compound	space group	system	theory	remark	result	experimental value
Cu3Se2	P-421m	(100) surface, 9.4 Å film	GGA-PBEsol	-	average distance from each atom to its closest neighbor 2.338 Å; film thickness t from the outermost nuclear positions 9.133 Å; separation of the closest pair of atoms 2.296 Å	-
Bi2Te2S	R3m, #160	two-dimensional (2D) nanosheet, 2-layer-thick film	HSE06@PBE	-	calculated band gap 0.9 eV	bulk Bi2Te2S (R-3m): band gap 0.22 eV (polycrystal, from the Seebeck coefficient against temperature)
L10 CoPt(110)	-	11.4 Å thin film	GGA-PBEsol	-	mean density of states in a window of roughly ±0.2 eV centred on EF 1.314 states/eV per atom; spin polarization P close to the Fermi level -77.41 %; largest local magnetic moment (spin contribution) 2.111 Bohr magnetons	-
AlNi5	C2/m, #12	-	GGA-PBE	-	largest local magnetic moment (spin contribution) 0.218 Bohr magnetons; intraband plasma frequency ωp (isotropic average) 4.255 eV; directionally averaged resistivity–mean free path product 7.787 10⁻¹⁶ Ω m²; ΔE_mix vs. Fm-3m Al and Fm-3m Ni -270.6 meV atom⁻¹	-
PtTe2	-	(10-10) thin film, about 10 Å thick, with selenium in place of the outermost tellurium	GGA-PBE	-	average distance from each atom to its closest neighbor 2.628 Å; vertical height h between the lowest and highest atoms 8.658 Å; distance from a substituent to the closest unsubstituted atom of the slab 2.574 Å	-
AlVSe2S2	Pm, #6	two-dimensional (2D) nanosheet, 2-layer-thick film	DFT-LDA	doubtful	electron work function 5.8 eV	-
Sn2Si4C5Ge	Cm, #8	-	GGA-PBEsol	-	volume per atom 13 Å³/atom	-
RuGa3	P42/mnm, #136	-	DFT-LDA	-	unit cell dimension a 6.392 Å; lattice constant c 6.616 Å	a = 6.473, c = 6.706 Å (diffraction)
alpha-Sn	Fd-3m	(110) surface, 11.7 Å film, hydrogen-capped	rVV10	doubtful: the gap is so narrow that the bands may be crossed or inverted	calculated min. direct gap 0.034 eV	bulk Sn (Fd-3m): band gap 0 eV (at an unstated temperature)
InBr	Cmcm, #63	two-dimensional (2D) nanosheet, 1 layer thick	DFT-LDA	-	energy of cleavage 0.4 J/m²	-
WGeSi	I4mm, #107	neutral W vacancy defect, 27-atom cell, μi = μi(pure element)	vdW-DF2	doubtful: it includes the strain energy of another functional's geometry	energy of formation 1.0 eV	-
Al6As2PSb3	Cm, #8	-	PBE+D3(BJ)	-	volume per atom 25 Å³/atom	-
GeSb2Se4	-	As substitutional on Se (next to 3 Sb) in a sheet, doped with 25% arsenic, biaxially strained in-plane by +2.4%	HSE	-	calculated HOMO-LUMO gap 0.000 eV	-
MgSb2O6	P42/mnm, #136	F substitutional on O (site 1 of 2), substituted fraction x = 1/24	GGA-PBEsol	-	ΔE_sub 0.0 eV	-
Pb3Sn	C2/m, #12	-	PW91	-	mean density of states in a window of roughly ±0.4 eV centred on EF 0.517 states/eV per atom	-
RuAsP	Pmn21	-	GGA-PBEsol	-	reciprocal of the direction-averaged inverse hole effective mass 0.917 m_0; GH 128.4 GPa; modulus of elasticity (Hill average) 313.2 GPa; Poisson's ratio (Voigt–Reuss–Hill average) 0.220; longitudinal sound speed in the polycrystalline material 6.938 km s⁻¹	-
TaNb2W4Al	P4/mmm	neutral Ta-on-W antisite, 32-atom cell	r2SCAN+rVV10	-	mean density of states in a window of roughly ±0.4 eV centred on EF 0.786 states/eV per atom	-
3R-MoSSe	R3m, #160	two-dimensional (2D) nanosheet, 1 layer thick	DFT-LDA	doubtful	CBM depth below vacuum 4.4 eV	-
CsNa3	P4/mmm, #123	-	GGA-PBE	-	ΔEf 0.0 eV/atom	-
alpha-Sr2VO4	I4/mmm	(001) surface, 18.8 Å film	HSE	doubtful: this k-mesh is coarse for a metal	electron work function 2.2 eV	-
Hf2ZrTiO8	Pm	neutral Ti interstitial, 24-atom cell, from the pure elements	r²SCAN	doubtful: it includes the strain energy of another functional's geometry	energy of formation 3.0 eV	-
InScN2(11-20)	P3m1, #156	5.3 Å thin film	GGA-PBE	doubtful: it includes the strain energy of another functional's geometry	specific surface energy 1.5 J/m²	-
TiNbRu4Al2(10-10)	R-3m, #166	5.0 Å thin film	r²SCAN	-	electron work function 4.2 eV	-
Nb2WMoSe8	Pmm2, #25	neutral Nb vacancy defect (site 1 of 2), 24-atom cell, μi = μi(pure element)	rev-vdW-DF2	-	energy of formation 4.8 eV	-
ScInO3	R3c, #161	-	MACE-MPA-0 (machine-learned potential)	without LO-TO splitting	highest Γ-point phonon frequency 606 cm⁻¹	-
TiSe2	-	vanadium substitutional on Ti in a sheet, substituted fraction x = 1/12	GGA-PBE	-	unit cell dimension a 3.524 Å; vertical height h between the lowest and highest atoms 3.117 Å; doped-site bond distance d_avg, averaged over the 6 nearest neighbours 2.536 Å; areal strain based on area per atom -0.896 %	-
In2PAs(001)	P213, #198	3.7 Å thin film	GGA-PBE	-	specific surface energy 0.2 J/m²	-
AlGaF6	R-3, #148	neutral Ga self-interstitial, 32 atoms/cell	r²SCAN	-	calculated largest Eg near the Fermi energy 3.471 eV; calculated HOMO-LUMO gap 0.000 eV	-
Sn3PbSe4	Pm-3m, #221	-	MACE-MPA-0 (machine-learned potential)	-	highest Γ-point phonon frequency of the simulation cell 96.19 cm⁻¹; alloy formation enthalpy from the Fm-3m parent compounds PbSe and SnSe 4.347 meV atom⁻¹	-
Cs4F2ICl	P4/m, #83	-	HSEsol	-	calculated largest Eg near the Fermi energy 4.208 eV; calculated HOMO-LUMO gap 4.208 eV	-
Sc3Ga2N5	C2/m	(100) surface, 13.5 Å film	r²SCAN	-	VBM depth below vacuum 4.4 eV	-
HfSiO4	I41/amd	(110) surface, 11.6 Å film	GGA-PBE	-	CBM depth below vacuum 3.3 eV	-